Zn2TeSe (P-4m2) was studied in r2SCAN, where its computed smallest direct gap equals 1.583 eV. Experiment gives ZnSe0.5Te0.5 (alloy, F-43m) a band gap of 2.12 eV.

BaCuTeF (P4/nmm, tetragonal) was studied in PBEsol, where its density equals 6.547 g/cm³, its mean distance to the nearest neighbour equals 2.637 Å, its lattice constant a equals 4.363 Å, its lattice constant c equals 9.261 Å and its mean distance from the Te site to its 4 nearest neighbours equals 2.644 Å. In experiments on it, a = 4.43, c = 9.371 Å (cell quoted from ICSD entry 245624).